Calculated properties

## CaSiF6 (R-3), -2% uniaxial strain along [0001]
GLLB-SC results
calculated smallest direct gap: 13.91 eV

## Sb$_2$Sc$_2$Se$_3$Te$_3$ (R3m, rhombohedral)
r²SCANh results
calculated smallest direct gap: 1.067 eV

## YbBiO4 (I41/amd), on the lattice of YbVO4
HLE17 results
remark: 4f levels left out
calculated smallest direct gap: 1.661 eV

## α-nitrogen (N)
r²SCAN50 results
calculated smallest direct gap: 13.59 eV
measured: N2 (Pa-3): optical gap = 8.5 eV (film, 6 K, VUV absorption)

## Al$_5$GaInP$_7$ (R3m, rhombohedral)
revPBE0 results
calculated smallest direct gap: 3.098 eV

## Hf$_2$TeOH$_2$Br$_2$ (Pm, monoclinic)
GW (G₀W₀@r²SCAN) results
calculated smallest direct gap: 2.466 eV
median energy of the optical transitions: 6.764 eV

## Bi$_4$As$_2$Se$_3$ (P-3m1, trigonal)
r²SCAN+D3(BJ) results
calculated smallest direct gap: 0.511 eV

## HgZn$_7$Se$_7$Te (P3m1, trigonal)
MVS results
calculated smallest direct gap: 1.533 eV

## Ba$_5$Sb$_2$OTe (P4/mmm, tetragonal)
HSE06 hybrid DFT results
calculated smallest direct gap: 1.107 eV
shear modulus (Hill average): 19.96 GPa
Young's modulus (Hill average): 50.18 GPa
elastic constant C11: 67.94 GPa
elastic constant C12: 20.31 GPa
elastic constant C13: 18.52 GPa

## SbNO (I2$_1$2$_1$2$_1$, orthorhombic)
DFT-LDA results
calculated smallest direct gap: 1.481 eV

## AlGa$_4$As$_5$ (I-4, tetragonal), (001) plane strained biaxially by +0.5%
DFT-LDA results
calculated smallest direct gap: 0.731 eV
measured: Al0.2Ga0.8As (alloy, F-43m): band gap = 1.7 eV (film, host layers of quantum well solar cell)

## beta-plumbous oxide
r²SCAN+D3(BJ) results
calculated smallest direct gap: 2.717 eV
measured: PbO (P4/nmm): smallest direct gap = 2.84 eV (300 K, optical absorption)